Relaxed structures from a DFT study of Ni on Si's site in ZrSiO4 (I41/amd)

They can include metastable forms and reference structures, such as a clean host or a free molecule. Learned potentials proposed many of the starting structures, and made any amorphous part.

A periodic cell (NiO64Si15Zr16, charge -2, atomic moments summing to 1.9 μB), relaxed in r2SCAN with forces of up to 0.26 eV/Å left:
96
Lattice="6.6226 -6.6226 5.988 6.6226 6.6226 5.988 -6.6226 -6.6226 5.988" pbc="T T T"
O -1.224 -1.628 2.679
O 1.226 -1.625 2.682
Si -0.001 -1.647 3.738
Zr 3.277 1.646 3.809
O 3.308 -2.88 4.172
O 3.338 -0.45 4.173
O -0.002 -2.889 4.793
O -0.01 -0.478 4.861
Zr -0.001 -4.97 5.239
Si 3.309 -1.66 5.239
O -4.512 -4.962 5.645
O 4.494 -4.978 5.625
O -2.089 -4.966 5.689
O 2.081 -4.97 5.687
O 4.555 1.656 5.697
O 2.11 1.662 5.797
O 2.092 -1.662 6.308
O 4.518 -1.633 6.307
Si 3.322 -4.971 6.744
Zr 0 -1.665 6.724
Zr 6.616 -1.678 6.667
Zr 6.62 5.04 6.7
Si -3.325 -4.971 6.75
Si 3.358 1.657 6.791
O 6.546 -3.638 6.882
O 6.602 -6.242 6.958
O 0 -6.183 7.145
O 0.001 -3.754 7.15
O 6.623 0.444 7.171
O 6.625 2.892 7.177
O -3.333 -6.197 7.805
O 3.337 -6.194 7.804
O -3.353 -3.75 7.814
O 3.345 -3.744 7.801
O 3.363 0.428 7.849
O 3.367 2.884 7.851
Zr -3.324 -8.267 8.236
Zr 3.326 -8.265 8.232
Si 0.007 -4.97 8.235
Ni 6.687 -4.872 8.237
Zr 3.325 -1.669 8.235
Si 6.621 1.666 8.231
O -1.226 -8.224 8.613
O 1.229 -8.219 8.614
O -1.228 -1.701 8.631
O 1.226 -1.698 8.63
O 5.395 -1.68 8.66
O 7.842 -1.694 8.652
O -1.215 -4.967 9.295
O 1.23 -4.965 9.293
O 5.408 1.656 9.321
O 7.836 1.655 9.318
O 5.34 -5.015 9.523
O 7.942 -5.069 9.573
Si 0.002 -8.229 9.672
Si 0 -1.688 9.693
Si 6.621 -1.67 9.716
Zr 3.313 1.655 9.749
Zr 9.926 1.653 9.745
Zr 3.377 -4.972 9.773
O 3.313 -9.498 10.161
O 3.296 -7.069 10.162
O 3.3 -2.87 10.157
O 9.943 -2.873 10.161
O 3.31 -0.438 10.164
O 9.927 -0.443 10.156
O 0.007 -9.477 10.664
O -0.001 -0.445 10.7
O 0 -7.033 10.768
O 0.001 -2.885 10.783
O 6.628 -2.862 10.816
O 6.624 -0.436 10.778
Zr -0.014 -11.585 11.23
Si 3.311 -8.282 11.229
Zr 0.008 -4.955 11.23
Zr 6.627 -4.987 11.225
Si 3.31 -1.659 11.227
Si 9.933 -1.659 11.227
O 2.08 -4.966 11.674
O 4.521 -4.967 11.762
O 2.096 -8.268 12.294
O 4.525 -8.289 12.302
O 2.099 -1.669 12.298
O 4.53 -1.66 12.291
O 8.715 -1.657 12.293
O 11.146 -1.67 12.294
Zr 6.625 -1.657 12.701
Si 3.276 -4.968 12.766
O 6.621 -6.207 13.178
O 6.622 -3.73 13.173
O 3.264 -6.197 13.826
O 3.267 -3.743 13.829
Zr 3.295 -8.295 14.224
Si 6.624 -4.966 14.223
O 5.383 -4.97 15.267
O 7.861 -4.97 15.272

A periodic cell (NiO64Si15Zr16, atomic moments summing to 1.9 μB), relaxed in r2SCAN with forces of up to 0.18 eV/Å left:
96
Lattice="6.6226 -6.6226 5.988 6.6226 6.6226 5.988 -6.6226 -6.6226 5.988" pbc="T T T"
O 1.229 -1.654 2.681
O -1.204 -1.612 2.65
Si 0.001 -1.645 3.743
Zr 3.33 1.64 3.755
O 3.318 -2.883 4.176
O 3.333 -0.446 4.164
O -0.007 -2.878 4.803
O -0.045 -0.448 4.837
Zr 0 -4.967 5.238
Si 3.31 -1.658 5.241
O 4.52 -5.014 5.641
O -4.519 -4.921 5.643
O -2.089 -4.96 5.677
O 2.09 -4.975 5.676
O 2.104 1.662 5.692
O 4.542 1.652 5.671
O 2.083 -1.651 6.303
O 4.524 -1.636 6.316
Si -3.322 -4.969 6.736
Si 3.323 -4.967 6.736
Zr -0.009 -1.655 6.732
Zr 6.608 -1.639 6.726
Si 3.327 1.659 6.75
Zr 6.639 4.949 6.728
O 6.81 -6.2 7.016
O 6.436 -3.735 7.016
O 0.004 -6.187 7.155
O -0.002 -3.747 7.156
O 6.618 0.44 7.167
O 6.627 2.871 7.167
O -3.313 -6.196 7.8
O 3.355 -6.171 7.829
O -3.355 -3.764 7.83
O 3.314 -3.741 7.8
O 3.322 0.44 7.82
O 3.337 2.883 7.814
Zr -3.307 -8.285 8.231
Zr 3.32 -8.273 8.236
Si 0 -4.967 8.225
Ni 6.623 -4.967 8.234
Zr 3.307 -1.651 8.233
Si 6.623 1.655 8.244
O -1.215 -8.267 8.648
O 1.216 -1.667 8.647
O 7.827 -1.7 8.638
O 1.229 -8.252 8.653
O -1.229 -1.682 8.654
O 5.395 -1.657 8.668
O -1.216 -4.972 9.3
O 1.217 -4.963 9.3
O 5.402 1.658 9.312
O 7.843 1.652 9.312
O 7.856 -5.154 9.452
O 5.391 -4.781 9.452
Si 0.004 -8.262 9.718
Zr 3.295 -4.952 9.744
Si -0.004 -1.672 9.718
Si 6.622 -1.667 9.731
Zr 9.934 1.646 9.733
Zr 3.311 1.664 9.736
O 3.327 -9.484 10.145
O 9.919 -0.452 10.145
O 3.317 -7.047 10.164
O 3.291 -2.867 10.151
O 9.928 -2.887 10.163
O 3.306 -0.428 10.165
O 0.007 -9.486 10.776
O -0.003 -7.048 10.797
O 0.003 -2.886 10.797
O 6.67 -2.865 10.825
O -0.007 -0.45 10.777
O 6.631 -0.434 10.791
Zr 0.001 -11.59 11.19
Si 3.307 -8.274 11.228
Zr 0 -4.966 11.226
Si 3.314 -1.654 11.228
Si 9.939 -1.661 11.228
Zr 6.621 -4.969 11.267
O 2.081 -4.964 11.659
O 4.519 -4.973 11.68
O 2.08 -8.285 12.291
O 4.517 -8.295 12.311
O 2.1 -1.677 12.303
O 4.541 -1.662 12.291
O 11.166 -1.651 12.292
O 8.73 -1.641 12.312
Si 3.296 -4.971 12.738
Zr 6.631 -1.656 12.719
O 6.619 -6.192 13.161
O 6.628 -3.742 13.162
O 3.285 -6.197 13.801
O 3.3 -3.752 13.809
Zr 3.305 -8.285 14.22
Si 6.623 -4.967 14.222
O 5.398 -4.972 15.283
O 7.848 -4.963 15.283

A periodic cell (NiO64Si15Zr16, atomic moments summing to 3.7 μB), relaxed in r2SCAN with forces of up to 0.13 eV/Å left:
96
Lattice="6.6226 -6.6226 5.988 6.6226 6.6226 5.988 -6.6226 -6.6226 5.988" pbc="T T T"
O -1.217 -1.64 2.664
O 1.219 -1.639 2.668
Si 0 -1.646 3.738
Zr 3.345 1.656 3.77
O 3.313 -2.874 4.17
O 3.322 -0.437 4.17
O 0 -2.874 4.805
O -0.001 -0.436 4.822
Zr 0 -4.968 5.239
Si 3.313 -1.655 5.241
O -4.532 -4.966 5.659
O -2.093 -4.967 5.675
O 2.094 -4.968 5.675
O 4.533 -4.969 5.657
O 2.102 1.654 5.708
O 4.546 1.655 5.68
O 2.092 -1.655 6.309
O 4.533 -1.647 6.309
Si -3.322 -4.968 6.742
Si 3.322 -4.968 6.741
Zr -0.001 -1.658 6.728
Zr 6.624 -1.623 6.709
Zr 6.624 4.933 6.71
Si 3.328 1.655 6.758
O 6.624 -6.248 7.027
O 6.622 -3.686 7.027
O 0 -6.185 7.152
O 0.001 -3.749 7.152
O 6.623 0.443 7.169
O 6.623 2.868 7.169
O -3.328 -6.187 7.813
O 3.328 -6.185 7.815
O -3.328 -3.751 7.815
O 3.329 -3.75 7.813
O 3.333 0.433 7.824
O 3.334 2.877 7.823
Zr -3.315 -8.276 8.23
Zr 3.317 -8.275 8.236
Si 0 -4.967 8.223
Ni 6.624 -4.967 8.234
Zr 3.315 -1.66 8.233
Si 6.623 1.655 8.246
O -1.222 -8.256 8.644
O 1.223 -8.256 8.644
O -1.223 -1.678 8.645
O 1.223 -1.678 8.643
O 5.405 -1.672 8.655
O 7.84 -1.672 8.653
O -1.214 -4.968 9.298
O 1.215 -4.968 9.298
O 5.404 1.654 9.315
O 7.841 1.655 9.316
O 5.342 -4.968 9.44
O 7.904 -4.97 9.441
Si 0.001 -8.261 9.71
Si 0 -1.673 9.709
Si 6.623 -1.667 9.727
Zr 3.314 1.656 9.742
Zr 9.931 1.655 9.739
Zr 3.28 -4.967 9.76
O 3.312 -9.497 10.157
O 3.304 -7.058 10.16
O 3.302 -2.875 10.158
O 9.941 -2.877 10.159
O 3.311 -0.437 10.158
O 9.933 -0.438 10.157
O -0.001 -9.488 10.759
O 0 -7.044 10.789
O 0 -2.89 10.788
O 6.625 -2.878 10.809
O 0.001 -0.448 10.76
O 6.624 -0.439 10.793
Zr 0.001 -11.59 11.198
Si 3.311 -8.278 11.228
Zr 0 -4.966 11.226
Si 3.311 -1.657 11.228
Si 9.935 -1.657 11.228
Zr 6.621 -4.969 11.259
O 2.077 -4.967 11.668
O 4.52 -4.966 11.696
O 2.091 -8.272 12.296
O 4.53 -8.28 12.299
O 2.091 -1.666 12.296
O 4.532 -1.657 12.297
O 8.716 -1.656 12.299
O 11.155 -1.663 12.296
Si 3.295 -4.967 12.746
Zr 6.622 -1.653 12.714
O 6.623 -6.193 13.159
O 6.624 -3.741 13.16
O 3.289 -6.19 13.811
O 3.289 -3.746 13.813
Zr 3.309 -8.282 14.221
Si 6.623 -4.968 14.222
O 5.398 -4.967 15.285
O 7.848 -4.967 15.284

A periodic cell (NiO64Si15Zr16, charge +2), relaxed in r2SCAN with forces of up to 0.22 eV/Å left:
96
Lattice="6.6226 -6.6226 5.988 6.6226 6.6226 5.988 -6.6226 -6.6226 5.988" pbc="T T T"
O -1.221 -1.629 2.658
O 1.206 -1.632 2.659
Si -0.008 -1.641 3.743
Zr 3.362 1.656 3.732
O 3.301 -2.873 4.159
O 3.305 -0.427 4.167
O -0.008 -2.872 4.803
O -0.009 -0.427 4.823
Zr -0.006 -4.967 5.236
Si 3.305 -1.655 5.235
O -4.542 -4.969 5.643
O -2.1 -4.967 5.67
O 2.089 -4.966 5.666
O 4.538 -4.965 5.655
O 2.09 1.656 5.662
O 4.535 1.656 5.659
O 2.087 -1.66 6.311
O 4.531 -1.657 6.305
Si -3.332 -4.966 6.728
Si 3.318 -4.968 6.728
Zr -0.007 -1.665 6.73
Zr 6.616 -1.596 6.738
Si 3.316 1.656 6.733
Zr 6.615 4.909 6.738
O 6.631 -6.173 7.035
O 6.662 -3.759 7.035
O -0.006 -6.189 7.151
O -0.006 -3.745 7.152
O 6.615 0.446 7.161
O 6.615 2.866 7.162
O -3.349 -6.179 7.813
O 3.324 -6.181 7.811
O -3.347 -3.753 7.812
O 3.328 -3.755 7.813
O 3.313 0.433 7.801
O 3.312 2.877 7.802
Zr -3.319 -8.277 8.231
Zr 3.303 -8.277 8.228
Si -0.01 -4.967 8.213
Ni 6.618 -4.965 8.23
Zr 3.304 -1.657 8.23
Si 6.616 1.656 8.245
O 5.404 -1.686 8.644
O 7.83 -1.674 8.649
O -1.23 -8.267 8.656
O 1.214 -8.271 8.658
O -1.228 -1.665 8.657
O 1.215 -1.663 8.658
O -1.219 -4.967 9.296
O 1.199 -4.967 9.299
O 5.395 1.656 9.308
O 7.838 1.656 9.307
O 5.406 -4.984 9.41
O 7.818 -4.954 9.433
Si -0.009 -8.265 9.726
Zr 3.241 -4.967 9.719
Si -0.007 -1.669 9.726
Si 6.615 -1.67 9.731
Zr 3.315 1.655 9.729
Zr 9.921 1.657 9.731
O 3.31 -9.495 10.148
O 3.312 -0.44 10.147
O 9.926 -0.437 10.149
O 3.301 -7.051 10.154
O 3.301 -2.884 10.155
O 9.93 -2.882 10.154
O -0.01 -9.488 10.799
O -0.007 -7.045 10.8
O -0.008 -2.889 10.799
O 6.61 -2.884 10.81
O -0.009 -0.445 10.799
O 6.612 -0.439 10.792
Zr -0.004 -11.589 11.152
Si 3.303 -8.277 11.223
Zr -0.01 -4.968 11.225
Si 3.303 -1.657 11.223
Si 9.928 -1.656 11.223
Zr 6.612 -4.966 11.298
O 2.069 -4.967 11.647
O 4.512 -4.967 11.645
O 2.077 -8.275 12.292
O 4.521 -8.28 12.3
O 2.076 -1.657 12.292
O 4.519 -1.653 12.301
O 8.708 -1.654 12.297
O 11.154 -1.656 12.293
Si 3.289 -4.966 12.72
Zr 6.614 -1.648 12.718
O 6.615 -6.193 13.158
O 6.614 -3.741 13.158
O 3.295 -6.188 13.789
O 3.294 -3.745 13.789
Zr 3.303 -8.278 14.218
Si 6.615 -4.967 14.218
O 5.391 -4.967 15.278
O 7.841 -4.967 15.277

A periodic cell (NiO64Si15Zr16, charge +2, atomic moments summing to 1.8 μB), relaxed in r2SCAN with forces of up to 0.25 eV/Å left:
96
Lattice="6.6226 -6.6226 5.988 6.6226 6.6226 5.988 -6.6226 -6.6226 5.988" pbc="T T T"
O -1.213 -1.628 2.662
O 1.214 -1.627 2.662
Si 0 -1.642 3.746
Zr 3.368 1.655 3.739
O 3.307 -2.874 4.164
O 3.313 -0.428 4.172
O 0.001 -2.873 4.806
O -0.002 -0.43 4.829
Zr 0 -4.967 5.24
Si 3.312 -1.656 5.239
O -4.539 -4.967 5.653
O -2.095 -4.966 5.672
O 2.095 -4.967 5.673
O 4.539 -4.966 5.653
O 2.104 1.657 5.668
O 4.546 1.656 5.664
O 2.095 -1.66 6.315
O 4.538 -1.657 6.308
Si -3.325 -4.967 6.733
Si 3.326 -4.967 6.733
Zr 0 -1.665 6.734
Zr 6.623 -1.598 6.741
Si 3.327 1.656 6.739
Zr 6.622 4.91 6.74
O 6.623 -6.166 7.032
O 6.62 -3.767 7.034
O 0 -6.189 7.155
O 0 -3.747 7.155
O 6.623 0.445 7.166
O 6.624 2.866 7.168
O -3.335 -6.182 7.816
O 3.338 -6.181 7.817
O -3.34 -3.755 7.818
O 3.339 -3.754 7.817
O 3.324 0.434 7.807
O 3.325 2.877 7.808
Zr -3.311 -8.278 8.236
Zr 3.311 -8.278 8.233
Si 0 -4.968 8.217
Ni 6.623 -4.967 8.234
Zr 3.312 -1.656 8.235
Si 6.623 1.655 8.25
O -1.221 -8.266 8.66
O 1.222 -8.266 8.66
O -1.221 -1.669 8.661
O 1.222 -1.669 8.66
O 5.409 -1.682 8.651
O 7.836 -1.682 8.65
O -1.209 -4.967 9.301
O 1.21 -4.967 9.301
O 5.402 1.654 9.313
O 7.844 1.654 9.313
O 5.423 -4.968 9.435
O 7.823 -4.982 9.434
Si 0 -8.264 9.729
Zr 3.254 -4.968 9.726
Si 0 -1.67 9.729
Si 6.623 -1.67 9.734
Zr 3.32 1.655 9.733
Zr 9.927 1.655 9.734
O 3.315 -9.496 10.152
O 3.312 -7.052 10.16
O 3.311 -2.883 10.159
O 9.934 -2.883 10.159
O 3.315 -0.438 10.153
O 9.931 -0.438 10.152
O 0.001 -9.486 10.8
O 0 -7.045 10.804
O 0 -2.89 10.804
O 6.624 -2.885 10.813
O 0.001 -0.447 10.8
O 6.623 -0.44 10.796
Zr 0 -11.588 11.154
Si 3.311 -8.278 11.228
Zr 0.001 -4.968 11.229
Si 3.311 -1.657 11.228
Si 9.935 -1.657 11.228
Zr 6.625 -4.968 11.301
O 2.078 -4.967 11.652
O 4.52 -4.967 11.656
O 2.085 -8.279 12.296
O 4.529 -8.283 12.304
O 2.085 -1.656 12.297
O 4.529 -1.654 12.303
O 8.717 -1.653 12.303
O 11.161 -1.656 12.296
Si 3.297 -4.967 12.727
Zr 6.624 -1.649 12.722
O 6.623 -6.194 13.164
O 6.624 -3.742 13.163
O 3.299 -6.189 13.795
O 3.299 -3.746 13.796
Zr 3.311 -8.28 14.223
Si 6.623 -4.967 14.222
O 5.397 -4.967 15.28
O 7.849 -4.967 15.28

A periodic cell (NiO64Si15Zr16, charge -4), relaxed in r2SCAN with forces of up to 0.23 eV/Å left:
96
Lattice="6.6226 -6.6226 5.988 6.6226 6.6226 5.988 -6.6226 -6.6226 5.988" pbc="T T T"
O -1.233 -1.651 2.675
O 1.236 -1.647 2.677
Si 0 -1.665 3.721
Zr 3.364 1.648 3.824
O 3.303 -2.892 4.18
O 3.363 -0.472 4.167
O 0.001 -2.903 4.776
O -0.005 -0.489 4.829
Zr 0.001 -4.973 5.228
Si 3.309 -1.67 5.24
O -4.491 -4.976 5.665
O -2.078 -4.969 5.656
O 2.078 -4.975 5.657
O 4.492 -4.97 5.666
O 4.568 1.649 5.749
O 2.099 1.653 5.737
O 4.51 -1.662 6.317
O 2.083 -1.645 6.293
Zr 6.623 -1.743 6.684
Zr 0.001 -1.61 6.732
Zr 6.623 5.051 6.686
Si -3.289 -4.975 6.751
Si 3.289 -4.973 6.751
Si 3.303 1.65 6.774
O 6.617 -6.286 6.949
O 6.63 -3.653 6.948
O 0 -6.193 7.142
O 0.001 -3.754 7.139
O 6.623 0.426 7.178
O 6.623 2.878 7.181
O -3.223 -6.224 7.767
O 3.234 -6.22 7.772
O -3.239 -3.729 7.774
O 3.229 -3.726 7.77
O 3.321 0.422 7.84
O 3.325 2.877 7.842
Zr -3.314 -8.265 8.233
Zr 3.315 -8.264 8.231
Si 0 -4.973 8.216
Zr 3.315 -1.682 8.233
Si 6.623 1.651 8.229
Ni 6.624 -4.956 8.395
O -1.23 -8.219 8.635
O 1.232 -8.216 8.638
O -1.232 -1.738 8.64
O 1.232 -1.736 8.638
O 5.387 -1.669 8.665
O 7.857 -1.666 8.663
O -1.195 -4.969 9.299
O 1.195 -4.972 9.299
O 5.07 -4.963 9.32
O 8.176 -5.007 9.321
O 5.401 1.649 9.304
O 7.845 1.649 9.304
Si 0 -8.237 9.689
Si 0.001 -1.709 9.689
Si 6.623 -1.655 9.708
Zr 3.292 1.65 9.742
Zr 9.953 1.649 9.744
Zr 3.257 -4.973 9.812
O 3.319 -9.513 10.168
O 3.272 -7.093 10.155
O 3.269 -2.853 10.155
O 9.967 -2.854 10.155
O 3.318 -0.431 10.169
O 9.931 -0.433 10.169
O -0.001 -9.483 10.686
Zr 6.623 -4.971 10.731
O 0.002 -0.458 10.681
O -0.001 -7.037 10.778
O 0.001 -2.905 10.782
O 6.627 -2.83 10.817
O 6.621 -0.42 10.767
Si 3.316 -8.292 11.229
Si 3.314 -1.655 11.228
Si 9.93 -1.655 11.229
Zr 0 -11.594 11.314
Zr 0.001 -4.971 11.261
O 2.055 -4.973 11.737
O 4.525 -4.975 11.725
O 2.113 -8.28 12.303
O 4.54 -8.273 12.285
O 2.112 -1.664 12.304
O 4.54 -1.68 12.282
O 8.707 -1.674 12.285
O 11.135 -1.668 12.302
Zr 6.624 -1.715 12.72
Si 3.32 -4.974 12.761
O 6.623 -6.277 13.289
O 6.624 -3.68 13.272
O 3.3 -6.201 13.829
O 3.299 -3.747 13.829
Zr 3.307 -8.306 14.221
Si 6.623 -4.972 14.227
O 5.386 -4.968 15.303
O 7.86 -4.967 15.304

A periodic cell (NiO64Si15Zr16, charge -3, atomic moments summing to 1 μB), relaxed in r2SCAN with forces of up to 0.26 eV/Å left:
96
Lattice="6.6226 -6.6226 5.988 6.6226 6.6226 5.988 -6.6226 -6.6226 5.988" pbc="T T T"
O 1.243 -1.653 2.703
O -1.211 -1.624 2.66
Si 0 -1.644 3.733
Zr 3.24 1.638 3.803
O 3.324 -2.892 4.191
O 3.361 -0.467 4.159
O -0.006 -2.887 4.792
O -0.065 -0.477 4.852
Zr 0 -4.968 5.239
Si 3.309 -1.659 5.241
O 4.492 -5.033 5.627
O -4.496 -4.908 5.632
O -2.083 -4.962 5.688
O 2.081 -4.974 5.688
O 4.553 1.654 5.7
O 2.103 1.698 5.798
O 2.074 -1.644 6.288
O 4.503 -1.608 6.321
Si -3.325 -4.969 6.748
Si 3.324 -4.968 6.746
Zr 6.606 -1.73 6.676
Zr -0.013 -1.649 6.719
Zr 6.638 5.05 6.682
Si 3.353 1.668 6.786
O 6.813 -6.283 6.916
O 6.403 -3.641 6.905
O 0.005 -6.183 7.148
O -0.003 -3.752 7.148
O 6.61 0.434 7.175
O 6.636 2.879 7.176
O -3.312 -6.211 7.78
O 3.343 -6.179 7.819
O -3.345 -3.758 7.821
O 3.315 -3.726 7.778
O 3.347 0.44 7.849
O 3.378 2.893 7.849
Zr -3.319 -8.273 8.231
Zr 3.338 -8.254 8.236
Si 0.002 -4.967 8.237
Ni 6.657 -4.934 8.234
Zr 3.318 -1.664 8.232
Si 6.623 1.657 8.232
O -1.214 -8.242 8.619
O 1.239 -8.211 8.619
O -1.239 -1.721 8.621
O 1.216 -1.693 8.62
O 7.833 -1.689 8.646
O 5.38 -1.656 8.687
O -1.222 -4.981 9.292
O 1.226 -4.954 9.292
O 5.406 1.658 9.32
O 7.839 1.65 9.32
O 7.95 -5.189 9.564
O 5.307 -4.778 9.551
Si 0.014 -8.237 9.681
Si -0.013 -1.696 9.682
Si 6.622 -1.67 9.72
Zr 9.94 1.643 9.748
Zr 3.397 -4.953 9.788
Zr 3.303 1.666 9.751
O 3.27 -2.848 10.147
O 9.916 -0.45 10.149
O 3.327 -9.487 10.151
O 3.315 -7.064 10.165
O 9.93 -2.872 10.163
O 3.299 -0.421 10.178
O 0.043 -9.487 10.669
O -0.04 -0.447 10.672
O -0.001 -7.037 10.769
O -0.001 -2.895 10.769
O 6.684 -2.841 10.835
O 6.629 -0.428 10.78
Si 3.311 -8.279 11.228
Zr 0.003 -4.963 11.226
Zr 6.622 -4.972 11.169
Si 3.314 -1.655 11.228
Si 9.934 -1.657 11.228
Zr -0.002 -11.59 11.288
O 2.071 -4.968 11.687
O 4.521 -5.007 11.785
O 2.095 -8.283 12.291
O 4.518 -8.298 12.306
O 2.118 -1.699 12.307
O 4.548 -1.669 12.277
O 11.148 -1.653 12.292
O 8.726 -1.641 12.305
Zr 6.633 -1.664 12.705
Si 3.271 -4.98 12.773
O 6.624 -6.208 13.176
O 6.624 -3.727 13.175
O 3.246 -6.207 13.835
O 3.274 -3.753 13.836
Zr 3.287 -8.304 14.22
Si 6.623 -4.967 14.222
O 5.382 -4.967 15.268
O 7.863 -4.967 15.269

A periodic cell (NiO64Si15Zr16, charge -1, atomic moments summing to 2.9 μB), relaxed in r2SCAN with forces of up to 0.21 eV/Å left:
96
Lattice="6.6226 -6.6226 5.988 6.6226 6.6226 5.988 -6.6226 -6.6226 5.988" pbc="T T T"
O -1.219 -1.639 2.668
O 1.221 -1.639 2.672
Si 0 -1.649 3.738
Zr 3.299 1.655 3.779
O 3.31 -2.874 4.172
O 3.325 -0.442 4.169
O -0.001 -2.88 4.802
O -0.002 -0.454 4.834
Zr 0 -4.967 5.24
Si 3.313 -1.656 5.241
O -4.515 -4.965 5.646
O 4.515 -4.97 5.645
O -2.087 -4.967 5.679
O 2.088 -4.969 5.678
O 2.101 1.654 5.733
O 4.545 1.655 5.683
O 2.091 -1.658 6.308
O 4.528 -1.643 6.311
Si -3.319 -4.968 6.742
Si 3.32 -4.968 6.741
Zr -0.001 -1.655 6.727
Zr 6.624 -1.67 6.698
Zr 6.625 4.98 6.701
Si 3.334 1.654 6.766
O 6.625 -6.255 6.989
O 6.621 -3.679 6.99
O 0 -6.184 7.153
O 0.002 -3.75 7.153
O 6.623 0.437 7.17
O 6.622 2.874 7.17
O -3.328 -6.189 7.808
O 3.329 -6.187 7.81
O -3.329 -3.748 7.811
O 3.329 -3.748 7.808
O 3.34 0.431 7.831
O 3.341 2.879 7.83
Zr -3.318 -8.273 8.23
Zr 3.32 -8.271 8.237
Si 0 -4.967 8.231
Ni 6.623 -4.967 8.234
Zr 3.318 -1.664 8.233
Si 6.623 1.655 8.239
O -1.224 -8.249 8.638
O 1.225 -8.248 8.638
O -1.225 -1.685 8.639
O 1.224 -1.685 8.637
O 5.403 -1.672 8.659
O 7.842 -1.674 8.657
O -1.22 -4.967 9.297
O 1.221 -4.968 9.296
O 5.405 1.653 9.315
O 7.84 1.656 9.316
O 5.335 -4.967 9.478
O 7.911 -4.971 9.479
Si 0.001 -8.255 9.702
Si 0 -1.679 9.701
Si 6.623 -1.664 9.727
Zr 3.311 1.656 9.743
Zr 9.934 1.655 9.739
Zr 3.326 -4.967 9.769
O 3.315 -9.497 10.158
O 3.301 -7.062 10.16
O 3.299 -2.87 10.157
O 9.944 -2.872 10.158
O 3.314 -0.437 10.159
O 9.93 -0.439 10.158
O -0.001 -9.489 10.733
O 0.002 -0.446 10.734
O -0.001 -7.045 10.785
O 0 -2.889 10.785
O 6.626 -2.86 10.822
O 6.625 -0.432 10.79
Zr 0.001 -11.59 11.225
Si 3.311 -8.278 11.228
Zr 0.001 -4.966 11.225
Zr 6.621 -4.969 11.233
Si 3.312 -1.657 11.228
Si 9.935 -1.657 11.228
O 2.078 -4.966 11.671
O 4.522 -4.965 11.722
O 2.095 -8.268 12.296
O 4.53 -8.283 12.297
O 2.096 -1.67 12.297
O 4.532 -1.655 12.295
O 8.717 -1.653 12.299
O 11.15 -1.667 12.297
Zr 6.622 -1.655 12.715
Si 3.289 -4.967 12.754
O 6.623 -6.197 13.164
O 6.625 -3.737 13.164
O 3.281 -6.192 13.817
O 3.282 -3.744 13.82
Zr 3.305 -8.286 14.219
Si 6.623 -4.967 14.222
O 5.394 -4.968 15.28
O 7.853 -4.967 15.28

A periodic cell (NiO64Si15Zr16, charge +1, atomic moments summing to 1 μB), relaxed in r2SCAN with forces of up to 0.14 eV/Å left:
96
Lattice="6.6226 -6.6226 5.988 6.6226 6.6226 5.988 -6.6226 -6.6226 5.988" pbc="T T T"
O -1.22 -1.629 2.657
O 1.205 -1.629 2.657
Si -0.007 -1.641 3.742
Zr 3.359 1.656 3.735
O 3.3 -2.872 4.159
O 3.305 -0.428 4.167
O -0.007 -2.872 4.802
O -0.006 -0.43 4.825
Zr -0.006 -4.967 5.236
Si 3.305 -1.655 5.235
O -4.542 -4.969 5.644
O -2.1 -4.967 5.669
O 2.089 -4.966 5.667
O 4.531 -4.964 5.65
O 2.095 1.656 5.663
O 4.537 1.656 5.659
O 2.089 -1.66 6.313
O 4.53 -1.655 6.305
Si -3.332 -4.967 6.728
Si 3.318 -4.967 6.729
Zr -0.007 -1.664 6.73
Zr 6.616 -1.599 6.736
Si 3.318 1.656 6.734
Zr 6.615 4.912 6.735
O 6.616 -6.167 7.027
O 6.636 -3.764 7.027
O -0.005 -6.187 7.15
O -0.006 -3.746 7.15
O 6.615 0.446 7.162
O 6.615 2.866 7.162
O -3.347 -6.179 7.814
O 3.326 -6.18 7.813
O -3.346 -3.754 7.813
O 3.329 -3.755 7.815
O 3.317 0.434 7.803
O 3.317 2.877 7.804
Zr -3.318 -8.278 8.231
Zr 3.302 -8.279 8.229
Si -0.008 -4.967 8.213
Ni 6.616 -4.966 8.229
Zr 3.303 -1.655 8.231
Si 6.616 1.656 8.246
O 5.404 -1.685 8.643
O 7.829 -1.678 8.647
O -1.229 -8.264 8.654
O 1.213 -8.267 8.655
O -1.228 -1.668 8.654
O 1.214 -1.667 8.655
O -1.217 -4.967 9.297
O 1.2 -4.967 9.299
O 5.396 1.656 9.309
O 7.837 1.656 9.308
O 5.413 -4.979 9.43
O 7.816 -4.959 9.434
Si -0.008 -8.264 9.724
Zr 3.247 -4.967 9.723
Si -0.008 -1.669 9.724
Si 6.615 -1.669 9.73
Zr 3.313 1.655 9.728
Zr 9.92 1.656 9.729
O 3.309 -9.495 10.147
O 3.311 -0.439 10.146
O 9.925 -0.438 10.148
O 3.303 -7.052 10.154
O 3.303 -2.882 10.155
O 9.929 -2.882 10.154
O -0.009 -9.486 10.797
O -0.008 -7.045 10.799
O -0.008 -2.89 10.799
O 6.612 -2.881 10.812
O -0.008 -0.447 10.796
O 6.614 -0.439 10.791
Zr -0.006 -11.589 11.15
Si 3.304 -8.278 11.223
Zr -0.008 -4.968 11.225
Si 3.303 -1.656 11.223
Si 9.928 -1.656 11.224
Zr 6.616 -4.966 11.296
O 2.07 -4.967 11.648
O 4.512 -4.966 11.651
O 2.078 -8.276 12.292
O 4.521 -8.282 12.3
O 2.078 -1.657 12.293
O 4.519 -1.651 12.301
O 8.71 -1.653 12.299
O 11.153 -1.657 12.293
Si 3.29 -4.967 12.723
Zr 6.616 -1.648 12.719
O 6.615 -6.192 13.158
O 6.615 -3.742 13.158
O 3.292 -6.188 13.792
O 3.291 -3.745 13.792
Zr 3.304 -8.278 14.218
Si 6.615 -4.967 14.218
O 5.39 -4.967 15.277
O 7.842 -4.967 15.277
